Computed values

hexagonal ordered Ba$_{0.5}$Sr$_{0.5}$AuSi (P$\bar{6}$m2), (3,3) superlattice by SevenNet-l3i5 (machine-learned potential) -> atomic volume 26.5 A^3/atom
trigonal SnAlTi$_{6}$ (P$\bar{3}$m1), (2,2) superlattice by PBEsol -> atomic volume 16.7 A^3/atom
rutile GeO$_{2}$ by SCAN -> atomic volume 9.3 A^3/atom [observed: volume 9.22 Å³/atom (diffraction)]
tetragonal BiGa$_{2}$Sb (P$\bar{4}$m2), (1,1) superlattice by PBEsol -> atomic volume 30.1 A^3/atom
tetragonal ordered Mo$_{0.5}$W$_{0.5}$FePt$_{2}$ (P4/mmm), (1,1) superlattice by r²SCAN -> atomic volume 14.6 A^3/atom
tetragonal Ga$_{2}$CoIr$_{2}$FeMn$_{2}$ (P$\bar{4}$m2) by PET-OMat-S (machine-learned potential) -> atomic volume 12.9 A^3/atom
YSiGe (P6/mmm), 3 + 3 superlattice by HSE12s -> atomic volume 20.4 A^3/atom
Co2Ir2Rh (P4/n), 2 + 2 superlattice by PBEsol -> atomic volume 12.6 A^3/atom
monoclinic BiSr$_{4}$SbBr$_{2}$ (P2/m), (1,1) superlattice by PBEsol+D3 -> atomic volume 34.7 A^3/atom
orthorhombic Rh$_{5}$Ir$_{5}$Mn$_{2}$ (Pmmm), (1,1) superlattice by PBEsol -> atomic volume 13.5 A^3/atom
hexagonal AuSn (P6/mmm), (2,2) superlattice by r²SCAN-L -> atomic volume 23.5 A^3/atom [observed: AuSn (P63/mmc): volume 22.35 Å³/atom (diffraction)]
orthorhombic TiBaO$_{3}$ (Amm2) by PBEsol -> atomic volume 12.7 A^3/atom [observed: volume 12.85 Å³/atom (diffraction)]
Mg2C3 (C2/m) by LDA -> atomic volume 10.7 A^3/atom
cubic PbSnTi$_{6}$ (F4$_{1}$32), (2,2) superlattice by HSE06 -> atomic volume 18.0 A^3/atom
orthorhombic AgTa (Cmme) by r²SCAN -> atomic volume 17.6 A^3/atom
hexagonal NiCu (P$\bar{6}$m2), (1,1) superlattice by PBEsol -> atomic volume 10.8 A^3/atom